* boron antimonide (P6_3/mmc): DFT (LDA) cell volume per atom 22.5 Å^3/atom
* SnY2SiO7 (Cm): MACE-MPA-0 (machine-learned potential) cell volume per atom 14.8 Å^3/atom
* Cu5W (P6_322), at 9 GPa: PET-MAD-S 1.6 (machine-learned potential) cell volume per atom 11.8 Å^3/atom
* Ga2SeS (P63mc): SevenNet-l3i5+D3(BJ) (machine-learned potential) cell volume per atom 23.1 Å^3/atom
* WN (P63/mmc): DFT-PBE cell volume per atom 10.3 Å^3/atom; vs lab value: WN (P-6m2): volume = 10.23 Å³/atom (diffraction)
* YLaCl6 (P-6), +1% biaxial strain in the (0001) plane: DFT (r2SCAN) cell volume per atom 25.6 Å^3/atom
* GeSiC (Imm2), -2% biaxial strain in the (001) plane: PET-OMat-S (machine-learned potential) cell volume per atom 14.2 Å^3/atom
* SnTiSi2O8 (P3), at 1.5 GPa: DFT-PBEsol cell volume per atom 18.2 Å^3/atom
* ZrHfSrEuO6 (F-43m), at 4 GPa: DFT (r2SCAN) cell volume per atom 13.7 Å^3/atom
* WMo3N4 (C2/m), +1.5% biaxial strain in the (001) plane: DFT-PBE cell volume per atom 10.3 Å^3/atom
* zinc telluride (P6_422), +2.25% biaxial strain in the (0001) plane: MACE-MPA-0 (machine-learned potential) cell volume per atom 27.2 Å^3/atom; vs lab value: unstrained ZnTe (F-43m): volume = 28.22 Å³/atom (diffraction)
* CuIn3S3Te2 (P-62m): PET-OMAD-S (machine-learned potential) cell volume per atom 32.9 Å^3/atom
* NiAs2 (Fm-3m), +1.5% uniaxial strain along [110]: DFT-PBEsol cell volume per atom 16.2 Å^3/atom; vs lab value: unstrained NiAs2 (Pnnm): volume = 16.29 Å³/atom (diffraction)
* Zr4S4SeTe3 (R3m): DFT-PBEsol cell volume per atom 26.3 Å^3/atom
* TiAg2Cs2S4 (P4_2/mcm): PET-MAD-S 1.6 (machine-learned potential) cell volume per atom 28.0 Å^3/atom; vs lab value: volume = 27.35 Å³/atom (153 K, diffraction)
* Hf7TaSi8 (Pmmm): PET-OMAD-S (machine-learned potential) cell volume per atom 17.0 Å^3/atom